{"compound": "GaAlIn4As2Sb4", "space_group": "Cm", "system": "ε_biax = +0.5% in the (010) plane", "method": "DFT (PBEsol)", "energy relative to the unstrained cell [meV/atom]": 0.433, "mean in-plane stress, positive in tension [GPa]": 0.475}
{"compound": "GeSi7", "space_group": "Amm2", "method": "RPBE", "computed band gap [eV]": 0.6}
{"compound": "Al3Ga2P3As2", "space_group": "R3m", "system": "(0001) biaxial strain, ε∥ = +1.5%, ε⊥ = 0", "method": "DFT (PBE)", "hole mass (harmonic mean over directions) [m_e]": 0.215, "energy relative to the unstrained cell [meV/atom]": 5.326, "mean in-plane stress, positive in tension [GPa]": 2.599}
{"compound": "WHfSi", "space_group": "F-43m", "method": "DFT (PBEsol)", "volume [Å³ per atom]": 19}
{"compound": "Al3In3N4P2", "space_group": "P3m1", "system": "in the unit cell of In3Al3N4As2", "method": "DFT (PBEsol)", "computed band gap [eV]": 0.0}
{"compound": "AlYO3", "space_group": "R-3c", "method": "optB88-vdW", "energy relative to the Pm-3m structure [meV/atom]": -100.3}
{"compound": "In4PAsSb2", "space_group": "R3m", "method": "DFT (PBE)", "formation energy [eV per atom]": -0.1}
{"compound": "MoO3", "space_group": "Cmcm", "system": "ε_biax = -2.4% in the (010) plane", "experiment": "unstrained MoO3 (Pnma): volume 12.69 Å³/atom (diffraction)", "method": "rev-vdW-DF2", "volume [Å³ per atom]": 13}
{"compound": "Ti4GeSi7", "space_group": "C2", "system": "+3% uniaxial strain along [001], other dimensions held", "method": "rev-vdW-DF2", "density of states within about 0.4 eV of the Fermi level [states/eV per atom]": 0.381}
{"compound": "In2CuGeO6", "space_group": "P-6m2", "method": "AM05", "remark": "doubtful", "density of states within about 0.2 eV of the Fermi level [states/eV per atom]": 0.505}
{"compound": "Na3SI", "space_group": "R3m", "method": "PBEsol+D3", "computed smallest direct gap [eV]": 2.542}
{"compound": "Al2In2Ca", "space_group": "Imm2", "method": "DFT (PBEsol)", "volume [Å³ per atom]": 24}
{"compound": "AuBi4", "space_group": "P4/nbm", "method": "MACE-MPA-0 (machine-learned potential)", "remark": "without LO-TO splitting", "highest zone-center phonon frequency [cm⁻¹]": 82}
{"compound": "GeSi5C6", "space_group": "P3m1", "system": "-1.5% uniaxial strain along [11-20]", "method": "DFT (PBE)", "hole mass (harmonic mean over directions) [m_e]": 0.592}
{"compound": "WSSe", "system": "nanosheet, strained -1% along both in-plane axes", "method": "DFT (PBE)", "remark": "without LO-TO splitting", "highest zone-center phonon frequency [cm⁻¹]": 412}
{"compound": "TiHf2SiO8", "space_group": "I-4m2", "method": "MACE-MPA-0+D3(BJ) (machine-learned potential)", "volume [Å³ per atom]": 12}
{"compound": "In2GaP3", "space_group": "Imm2", "system": "-1.6% uniaxial strain along [010]", "method": "DFT (PBE)", "mean electron effective mass [electron masses]": 0.08}
{"compound": "Ni", "space_group": "Fm-3m", "experiment": "shear modulus 77 GPa (approximate), Young's modulus 210 GPa (fcc), C11 250 GPa (298 K)", "method": "DFT (PBE)", "density of states within about 0.2 eV of the Fermi level [states/eV per atom]": 1.662, "mean Fermi velocity [10⁵ m/s]": 2.833, "spin polarisation near the Fermi level [%]": -78.80, "shear modulus (Hill average) [GPa]": 97.66, "Young's modulus (Hill average) [GPa]": 252.5, "elastic constant C11 [GPa]": 284.0}
{"compound": "TiSnBa2O6", "space_group": "Fm-3m", "method": "HSE06 hybrid DFT", "computed band gap [eV]": 4.2}
{"compound": "Pb3Ge2Sn", "space_group": "P3m1", "method": "PET-OMAD-S (machine-learned potential)", "bulk modulus [GPa]": 37}
{"compound": "LiNaC2", "space_group": "Imm2", "system": "(010) biaxial strain, ε∥ = +3%, ε⊥ = 0", "method": "B3LYP", "computed smallest direct gap [eV]": 5.328}
{"compound": "TlAuAsCl", "space_group": "P3m1", "system": "under 2 GPa", "method": "optB88-vdW", "remark": "doubtful", "mean Fermi velocity [10⁵ m/s]": 3.149}
{"compound": "rock-salt CrN", "space_group": "Fm-3m", "method": "DFT-LDA", "remark": "not the ground state", "elastic Debye temperature [K]": 677.6}
{"compound": "Ga3As2Sb", "space_group": "P3m1", "method": "DFT (PBEsol)", "remark": "doubtful", "density [g/cm³]": 5.354}
{"compound": "TiSiC2", "space_group": "R3m", "system": "(0001) biaxial strain, ε∥ = +2%, ε⊥ = 0", "method": "WC", "remark": "doubtful", "mean electron effective mass [electron masses]": 0.99}
{"compound": "Al7Cd", "space_group": "P4/mmm", "method": "DFT (PBEsol)", "bulk modulus [GPa]": 75}
{"compound": "Ge2STe", "space_group": "Cm", "method": "GW (G₀W₀@PBEsol)", "computed band gap [eV]": 0.6}
{"compound": "Al2Ga3N2As3", "space_group": "R3m", "method": "DFT (PBE)", "computed band gap [eV]": 0.0}
{"compound": "InBPAs", "space_group": "Pmm2", "method": "DFT (PBE)", "remark": "doubtful", "density of states within about 0.2 eV of the Fermi level [states/eV per atom]": 0.086}
{"compound": "InNaGeS4", "space_group": "P63", "system": "under 8 GPa", "method": "DFT-LDA", "remark": "doubtful", "mean electron effective mass [electron masses]": 0.38}
{"compound": "Mn2Nb", "space_group": "P63/mmc", "system": "non-spin-polarized", "method": "r2SCAN meta-GGA", "density of states within about 0.4 eV of the Fermi level [states/eV per atom]": 1.416}
{"compound": "SiGeO4", "space_group": "Cmmm", "method": "DFT (PBEsol)", "density [g/cm³]": 5.286, "mean distance to the nearest neighbour [Å]": 1.809, "lattice constant a [Å]": 6.062, "lattice constant b [Å]": 6.129, "lattice constant c [Å]": 2.785, "mean distance from the Si site to its 6 nearest neighbours [Å]": 1.799}